Simulation summary

We ran LDA on Sb substituting for S in BeCdSSe in R3m (1 in 7) and found that its lattice parameter a is 3.824 Å, its lattice constant c is 19.43 Å, its average distance from the dopant site to its nearest neighbor is 2.313 Å and its relative variation of the volume per atom is 2.358 %. We ran GGA-PBEsol on NiPd2Co in Pmm2, No. 25 and found that its lattice parameter a is 2.637 Å, its b-axis lattice constant is 3.605 Å and its lattice constant c is 5.335 Å. When a Hg substitutional on Al (HgAl) in InAlGaP3 in P3m1, No. 156 (1 in 4) is calculated with GGA-PBEsol, the lattice parameter a is 3.961 Å, the lattice constant c is 9.797 Å, the average of the 4 shortest interatomic distances from the doping site is 2.512 Å and the relative variation of the volume per atom is 1.195 %. We ran PBE+D3(BJ) on a Cd substitutional on In (CdIn) in InTe in P6_3/mmc, No. 194 (1 in 16) and found that its lattice parameter a is 4.327 Å, its lattice constant c is 17.46 Å, its average of the 4 shortest interatomic distances from the doping site is 2.808 Å and its relative variation of the volume per atom is -0.772 %. We ran GGA-PBE on Ga2AlN3 in Cm and found that its lattice parameter a is 11.73 Å, its b-axis lattice constant is 3.188 Å, its lattice constant c is 7.566 Å, its density is 5.067 g/cc, its mean NN distance is 1.931 Å and its conventional unit cell angle β is 105.1 °. When ordered Ta0.5Nb0.5C in P-6m2, No. 187 is calculated with LDA, the lattice parameter a is 3.662 Å, the lattice constant c is 4.366 Å, the density is 9.758 g/cc, the mean NN distance is 2.114 Å and the shortest interatomic contact is 2.114 Å. We ran PBE+D3(BJ) on a Bi substitutional on W (BiW) in ordered W0.5Mo0.5Se2 in P-3m1, No. 164 (25% Bi) and found that its lattice parameter a is 3.305 Å, its lattice constant c is 25.86 Å, its average of the 6 shortest interatomic distances from the doping site is 2.918 Å and its relative variation of the volume per atom is 3.279 %. We ran PBE+D3(BJ) on AgNO2 in Imm2 and found that its lattice parameter a is 3.318 Å, its b-axis lattice constant is 6.632 Å, its lattice constant c is 5.091 Å, its density is 4.561 g/cc, its mean NN distance is 1.499 Å and its mean interlayer distance is 3.316 Å. Measurements on it find a = 3.528, b = 6.172, c = 5.181 Å (diffraction, on the paper's own axes) and a density of 4.453 g/cm³ (orthorhombic, 299 K). When a Sb substitutional on Sn (SbSn) in SnCdP2 in R3m, No. 160 (1 in 7) is calculated with GGA-PBE, the lattice parameter a is 4.252 Å, the lattice constant c is 20.45 Å, the average of the 4 shortest interatomic distances from the doping site is 2.668 Å and the relative variation of the volume per atom is 0.662 %. We ran LDA on MoGeSi in I4mm, No. 107 and found that its lattice parameter a is 3.231 Å, its lattice constant c is 7.970 Å, its density is 7.851 g/cc, its mean NN distance is 2.604 Å and its shortest interatomic contact is 2.601 Å. When ordered Ta0.5Nb0.5N in Imm2, No. 44 is calculated with GGA-PBE, the lattice parameter a is 2.913 Å, the b-axis lattice constant is 2.914 Å and the lattice constant c is 10.31 Å. We ran GGA-PBEsol on In4Ga2P3Sb3 in P3m1 and found that its lattice parameter a is 4.278 Å and its lattice constant c is 21.20 Å. We ran GGA-PBE on YPb2TaO6 in Amm2 and found that its lattice parameter a is 8.138 Å, its b-axis lattice constant is 6.200 Å and its lattice constant c is 6.422 Å. We ran GGA-PBE on a B substitutional on Si (BSi) in TaSiC2 in P6_3mc, No. 186 (1 in 8) and found that its lattice parameter a is 3.218 Å, its lattice constant c is 10.91 Å, its average of the 4 shortest interatomic distances from the doping site is 1.791 Å and its relative variation of the volume per atom is -1.960 %. When a Sc substitutional on Ti (ScTi) in ordered Hf0.5Ti0.5O2 in Pmn2_1, No. 31 (1 in 4) is calculated with GGA-PBEsol, the lattice parameter a is 3.925 Å, the b-axis lattice constant is 6.323 Å, the lattice constant c is 9.244 Å, the average of the 5 shortest interatomic distances from the doping site is 2.041 Å and the relative variation of the volume per atom is 2.623 %. When a La substitutional on Ca (LaCa) (6-fold site) in Ca3AsSb in Pmm2, No. 25 (under -1% of biaxial strain in the (001) plane (on the ordered crystal's own axes), 8.33% La) is calculated with GGA-PBE, the lattice parameter a is 4.745 Å, the b-axis lattice constant is 5.235 Å, the lattice constant c is 7.314 Å, the average of the 6 shortest interatomic distances from the doping site is 3.332 Å and the relative variation of the volume per atom is 0.389 %. When Te17I in C2, No. 5 is calculated with rev-vdW-DF2, the lattice parameter a is 7.581 Å, the b-axis lattice constant is 13.41 Å and the lattice constant c is 12.04 Å. We ran GGA-PBEsol on a Co substitutional on Fe (CoFe) in zinc-blende FeN in F-43m, No. 216 (1 in 16) (remark: doubtful) and found that its lattice parameter a is 4.177 Å, its average of the 4 shortest interatomic distances from the doping site is 1.842 Å and its relative variation of the volume per atom is 0.111 %. We ran GGA-PBE on a Sn substitutional on In (SnIn) (next to 2 N) in In4P2NSb in Pmm2, No. 25 (6.25% Sn) and found that its lattice parameter a is 4.165 Å, its b-axis lattice constant is 4.198 Å, its lattice constant c is 11.75 Å, its average of the 2 shortest interatomic distances from the doping site is 2.264 Å and its relative variation of the volume per atom is 0.251 %. When Zr substituting for Hf in D023 HfAl3 in I4/mmm (12.5% Zr) is calculated with GGA-PBE, the lattice parameter a is 3.998 Å, the lattice constant c is 17.24 Å, the average of the 12 shortest interatomic distances from the doping site is 2.910 Å and the relative variation of the volume per atom is 0.217 %. We ran rev-vdW-DF2 on a Mg substitutional on Li (MgLi) in LiOH in P4/nmm, No. 129 (1 in 16) and found that its lattice parameter a is 3.600 Å and its average of the 4 shortest interatomic distances from the doping site is 1.970 Å. We ran GGA-PBEsol on Sn3Pb3S5Se in Cm, No. 8 and found that its lattice parameter a is 13.78 Å, its b-axis lattice constant is 4.142 Å and its lattice constant c is 11.76 Å. We ran r²SCAN+D3(BJ) on SnSTe in P3m1 and found that its lattice parameter a is 3.886 Å, its lattice constant c is 12.56 Å, its density is 5.628 g/cc, its mean NN distance is 2.728 Å and its mean interlayer distance is 6.281 Å. When SrAuSi3 in I4mm (under +0.75% of biaxial strain in the (001) plane (on the ordered crystal's own axes)) is calculated with GGA-PBEsol, the lattice parameter a is 4.413 Å and the lattice constant c is 9.785 Å. When unstrained SrAuSi3 (I4mm) is measured, a = 4.409, c = 9.947 Å.